Calculated properties

Compound, Symmetry, Method, Remark, Result, observed
MgNiCo3O8, "R3m, rhombohedral", r²SCAN+U, -, calculated direct band gap 0.45 eV, -
Ag3Co(CN)6 (silver cobalticyanide), "P-31m, trigonal", DFT-HSE06, -, calculated direct band gap 4.97 eV, -
TlYS2, "P6_3/mmc, hexagonal", DFT-HSE06, -, calculated direct band gap 3.09 eV, -
Sr(OH)2 (strontium dihydroxide), "Pnma, orthorhombic", r²SCAN+rVV10, -, calculated direct band gap 4.93 eV, -
LiBaAs3P4, P-1, DFT-HSE06, -, calculated direct band gap 2.11 eV, -
BaDy2PdO5, "P4/mbm, tetragonal", DFT-HSE06, 4f levels left out, calculated direct band gap 4.15 eV, -
Bi3O3(OH)S, "P2_1/m, monoclinic", DFT-HSE06, -, calculated direct band gap 2.32 eV, -
KNaWO2F4, P4/nmm, DFT-HSE06, -, calculated direct band gap 4.07 eV, -
LaCoO2, "R-3m, rhombohedral", r²SCANh, -, calculated direct band gap 2.23 eV; calculated density 5.26 g cm⁻³, -
Sr2CuGaO3S, "P4/nmm, tetragonal", DFT-HSE06, -, calculated direct band gap 2.06 eV, "band gap 2.43 eV (powder, diffuse reflectance)"
SrAl2S4, I-4, HSEsol, -, calculated direct band gap 4.95 eV; calculated density 2.71 g cm⁻³; energy relative to competing phases 64 meV/atom, -
BaCaN2H2, I4/mcm, DFT-HSE06, -, calculated direct band gap 3.00 eV; calculated density 4.21 g cm⁻³, -